Formula & Space group & System & measured & Theory & Remark & Result \\
\hline
ordered Cd$_{0.75}$Hg$_{0.25}$Te & Fmm2 & +1.5% axial strain in the [110] direction & - & Stillinger-Weber (force field) & - & mean atomic volume 34.1 Å³ per atom \\
VRe3Te8 & R-3m & on the lattice of VMn3Te8 & - & hybrid DFT (HSE06) & - & largest local spin magnetic moment μ$_{spin}$ 1.738 Bohr magnetons \\
strontium chromium fluoride SrCrF$_4$ & I4/mcm & spin-unpolarized & SrCrF4 (I-4c2): density = 4.11 g/cm³ (direct density measurement); SrCrF4 (KBrF4 type, I4/mcm): a = 5.673, c = 10.92 Å & DFT (r2SCAN) & - & cell length a 5.650 Å; lattice parameter c 10.87 Å; density ρ 4.126 g/cm3; ⟨d$_{NN}$⟩ 2.046 Å \\
TiNi2Al5 & I4/mmm & - & - & PET-OMat-S (machine-learned potential) & - & lowest Γ-point phonon frequency excluding acoustic modes (imaginary reported as negative) 159.5 1/cm \\
lanthanum chromate(V) & I4$_1$/a & - & - & PET-OMat-S (machine-learned potential) & without LO-TO splitting & highest Γ-point phonon frequency 765 1/cm \\
Cl$_6$InKTiTl & R3 & +2% equibiaxial strain in (11$\bar{2}$0) & - & hybrid DFT (HSE06) & - & lattice parameter c 17.83 Å; density ρ 3.253 g/cm3; ⟨d$_{NN}$⟩ 2.653 Å; shortest bond length from K to its first coordination sphere 3.186 Å; maximum distance from K to its first-shell neighbors 3.330 Å; out-of-plane strain normal to (11$\bar{2}$0) -1.979 % \\
BeCuGaSe3 & Cc & -1% biaxial strain in the (001) plane & - & hybrid DFT (HSE06) & - & calculated smallest valence-to-conduction band gap at the same k-point 2.262 eV; E(ε) − E(0) 2.129 meV per atom; ⟨σ$_∥$⟩ (tension positive) -1.698 GPa \\
gold cobalt sulfide AuCoS$_2$ & R$\bar{3}$m & - & - & MACE-MPA-0 (machine-learned potential) & - & mean atomic volume 17.2 Å³ per atom \\
O$_4$SbSn & I$\bar{4}$m2 & - & - & optB88-vdW & - & mean atomic volume 15.6 Å³ per atom \\
C$_2$N$_2$NiSSe & Cm & parallel (FM) spin order & - & hybrid DFT (HSE06) & doubtful & calculated energy gap 2.62 eV \\
SbSc$_4$Te$_4$ & C2/m & +1% axial strain in the [001] direction & - & HISS & - & density of electronic states g(E) within roughly 0.2 eV on either side of the Fermi level 0.249 states/eV per atom; E(ε) − E(0) 0.563 meV per atom; uniaxial stress (tension positive) 0.638 GPa \\
ordered LiVSe$_{1.5}$S$_{0.5}$ & P3m1 & lattice parameters set to Li$_2$Nb$_2$Se$_3$S values & - & PET-OMAD-S (machine-learned potential) & - & elastic stiffness coefficient c$_{44}$ 29.87 GPa; Poisson's ratio (Voigt–Reuss–Hill average) 0.200; longitudinal acoustic velocity (polycrystalline average) 4.691 km s⁻¹; transverse elastic wave velocity in the polycrystal 2.873 km s⁻¹; Θ$_D$ (elastic) 366.7 K \\
GeSb$_2$Zr$_6$ & P$\bar{6}$2m & P$\bar{6}$2m-ordered, unlike-pair fraction 42% & - & DFT-PBEsol & - & mean atomic volume 21.3 Å³ per atom \\
W-Pt compound W$_8$Pt & I4/mmm & - & - & LAK & - & calculated energy gap 0.00 eV \\
BiS$_3$ScSe$_2$Sn$_2$ & Cm & +3.6% equibiaxial strain in (001) & - & OFR2 & - & m$_h$* (harmonic average over directions) 0.457 m₀ \\
alpha-molybdenum diboride & P6/mmm & +0.5% axial strain in the [1$\bar{1}$00] direction & unstrained MoB2 (P6/mmm): volume = 8.14 Å³/atom (diffraction) & HISS & - & mean atomic volume 8.5 Å³ per atom \\
bismuth oxyselenide & I4/mmm & -1.6% axial strain in the [100] direction & unstrained Bi2O2Se (I4/mmm): hole mass = 2.41 m_e (single crystal, longitudinal, ARPES) & hybrid DFT (HSE06) & - & calculated smallest valence-to-conduction band gap at the same k-point 2.145 eV; m$_h$* (harmonic average over directions) 0.452 m₀; E(ε) − E(0) 2.097 meV per atom; uniaxial stress (tension positive) -2.159 GPa \\
Ta-Mo-Co compound TaMoCo & P3m1 & - & - & DFT-PBEsol & - & magnetic moment 0.18 μB/atom \\
C$_2$CuF$_6$O$_6$S$_2$ & P$\bar{1}$ & -1% axial strain in the [010] direction & - & rev-vdW-DF2 & - & largest local spin magnetic moment μ$_{spin}$ 0.659 Bohr magnetons; E(ε) − E(0) 0.330 meV per atom; uniaxial stress (tension positive) -0.308 GPa \\
zirconium cobalt nickel silicide Zr$_2$CoNiSi$_2$ & C2/m & -1.5% axial strain in the [100] direction & - & hybrid DFT (HSE06) & - & calculated energy gap 0.00 eV \\
OsTlBr6 & R-3m & - & - & r2SCANh & - & calculated energy gap 1.39 eV \\
Co4RhNiAl6 & Imm2 & - & - & hybrid DFT (HSE06) & - & density of electronic states g(E) within roughly 0.4 eV on either side of the Fermi level 0.271 states/eV per atom; degree of spin polarisation around E$_F$ 9.59 %; largest local spin magnetic moment μ$_{spin}$ 1.242 Bohr magnetons \\
dibismuth tetroxide & C2/c & - & volume = 13.98 Å³/atom (diffraction) & hybrid DFT (HSE06) & - & mean atomic volume 14.4 Å³ per atom \\
C$_8$H$_{14}$O$_6$Te$_2$ & P$\bar{1}$ & - & - & DFT (LDA) & doubtful: it includes the strain energy of another functional's geometry & E$_{form}$ -0.54 eV per atom \\
ScNbO4 & Cmmm & -0.8% uniaxial strain along [100] & - & DFT (LDA) & - & effective mass of electrons 0.81 m₀ \\
cesium lithium mercury telluride CsLiHgTe$_2$ & I$\bar{4}$m2 & - & - & LC-ωPBE & - & calculated energy gap 5.96 eV \\
Fe-Co-Pd compound FeCo$_6$Pd & Pmm2 & - & - & MACE-MPA-0 (machine-learned potential) & - & Voigt–Reuss–Hill shear modulus 78.92 GPa; isotropic Young's modulus in the Voigt–Reuss–Hill (VRH) scheme 206.1 GPa; Poisson's ratio (Voigt–Reuss–Hill average) 0.306; longitudinal acoustic velocity (polycrystalline average) 5.565 km s⁻¹; transverse elastic wave velocity in the polycrystal 2.942 km s⁻¹; Θ$_D$ (elastic) 430.8 K \\
W3NP & I4/mcm & - & - & mBEEF & - & density of electronic states g(E) within roughly 0.2 eV on either side of the Fermi level 0.413 states/eV per atom \\
copper germanide Cu$_6$Ge & R$\bar{3}$m & under 6 GPa & - & DFT-PBEsol & - & density of electronic states g(E) within roughly 0.2 eV on either side of the Fermi level 0.282 states/eV per atom \\
9R-barium metagermanate & - & - & - & BLYP & - & E$_{form}$ -2.25 eV per atom \\
HI$_2$Nd & R3m & lattice parameters set to LaHI$_2$ values & - & rVV10 & - & ⟨d$_{NN}$⟩ 2.858 Å; Nd-site bond length averaged over the 3 nearest neighbours 2.453 Å \\
Cs2LiFeCl6 & Fm-3m & - & - & DFT (r2SCAN) & not the ground state & cell length a 10.13 Å; density ρ 3.461 g/cm3; ⟨d$_{NN}$⟩ 2.668 Å \\